When ordered Ba0.5Ca0.5S0.5Te0.5 (P2_1/m) is calculated with PET-OMAD-S (machine-learned potential), the K0 is 42 GPa.

When MoCoTa (P-4m2) (SL with (m, n) = (2, 2)) is calculated with DFT-LDA, the theoretical energy gap is 0.00 eV.

We ran SOGGA on cubic TiCaO3 (Pm-3m) and found that its E_onset (α = 10 μm⁻¹) is 2.697 eV, its power reflection coefficient at 589 nm is 22.89 %, its real part of the complex refractive index at 589 nm is 2.834, its extinction coefficient κ (λ = 589 nm) is 0.001, its real part of the complex refractive index at 193 nm is 2.135 and its extinction coefficient κ (λ = 193 nm) is 1.195. As measured, TiCaO3 (Pnma) has a refractive index of 2.35 (average index).

We ran DFT (PBEsol) on Sn2Ta2La (I4/mmm) and found that its DOS within ~0.4 eV of EF is 0.438 states/eV per atom.

When SrCaGe2N2 (P21/m) (2 + 2 superlattice) is calculated with r2SCAN meta-GGA, the density is 4.844 g/cc, the ⟨dNN⟩ is 2.044 Å, the unit-cell edge length a is 7.314 Å, the b is 3.741 Å, the unit cell dimension c is 7.542 Å and the β angle of the conventional unit cell is 90.27 deg.

When Cu3C (R-3c) is calculated with r2SCAN meta-GGA, the V/N is 11.2 Å^3/atom.

When PdCoGe2 (P2_1/c) (SL with (m, n) = (2, 2)) is calculated with HSE06 hybrid DFT, the theoretical energy gap is 0.00 eV.

We ran r2SCAN meta-GGA on AlKO2 (P6_3/mmc) and found that its ΔHf is -2.65 eV per atom. In experiments on AlKO2 (Pbca), the formation enthalpy is -1141 kJ/mol, or -2.956 eV/atom (298 K).

When LuY (P-3m1) (SL with (m, n) = (2, 2)) is calculated with r2SCAN meta-GGA, the ΔHf is 0.01 eV per atom.

We ran DFT (PBEsol) on AuPd (R-3m) (SL with (m, n) = (4, 4)) and found that its DOS within ~0.4 eV of EF is 0.840 states/eV per atom.

We ran vdW-DF-cx on In4RhCo (Pmmm) (SL with (m, n) = (1, 1)) and found that its DOS within ~0.4 eV of EF is 0.603 states/eV per atom.

When PtPdMo (Cmmm) (SL with (m, n) = (1, 1)) is calculated with r2SCAN meta-GGA, the average bond length from Pt to its 12 closest atoms is 2.789 Å.

When Rh2Ti (C2/m) is calculated with DFT (PBEsol), the theoretical energy gap is 0.00 eV.

We ran mBEEF on alpha-GaAgO2 (R-3m) and found that its conduction-band effective mass is 0.34 m_0.

When GaFeMn2 (P4/mmm) is calculated with AM05, the magnetic moment per atom is 1.43 Bohr magnetons per atom. When GaFeMn2 (tetragonal Heusler (D0_22-type), I4/mmm) is measured, the saturation moment per atom is 0.1775 μB (5 K, magnetometry).

When ZnSiSbAs (I2_12_12_1) (SL with (m, n) = (1, 1)) is calculated with HSE06 hybrid DFT, the average bond length from Sb to its 4 closest atoms is 2.582 Å.